DFT results

compound; symmetry; system; method; remark; cell volume per atom [Å³/atom]; observed
K2CdSnCl6; R-3; -; HISS+SOC; -; 29.6; -
Ca2ZnO3; Pnma; -; r²SCAN+D3(BJ)-ATM; -; 12.4; -
ZnTe; P6422; -1.2% biaxial strain in the (11-20) plane; bond-order (force field); doubtful: it relaxed to a cell whose proportions differ from the given one's by over 8%; 24.4; unstrained ZnTe (F-43m): volume = 28.22 Å³/atom (diffraction)
Co3TlAl2; P4/mmm; -; PET-OMat-S (machine-learned potential); -; 13.2; -
HfZr5Rh4Cu2; I4mm; -; r²SCAN+SOC; -; 17.4; -
HfSe2Br2; C2/m; -; BEEF-vdW; -; 30.1; -
MgAs2; Pna21; -; WC; -; 27.1; -
Li2NaTaS4; P-42m; (001) biaxial strain, ε = +4.5%; PBEsol; -; 33.9; -
Zn4SeS2Te; Cm; +2.4% [100] uniaxial strain; r²SCAN; -; 22.7; -
Er2CuAu; Fm-3m; -; HSE06; -; 21.7; -
YSc4; I4/mmm; -; PBEsol; -; 25.0; -
TiWGe; P-62m; -; PET-OMAD-S (machine-learned potential); -; 15.4; -
Mo3WSSe7; Pm; -; rVV10; -; 21.0; -
La3ZnIn2; P4/mmm; (001) biaxial strain, ε = +2.25%; HSE06; -; 30.2; -
TaGe2; P6222; -; PET-OMAD-S (machine-learned potential); -; 15.8; volume = 15.79 Å³/atom (diffraction)
ZrTi2NbGe2; P4mm; -; PBEsol; -; 16.8; -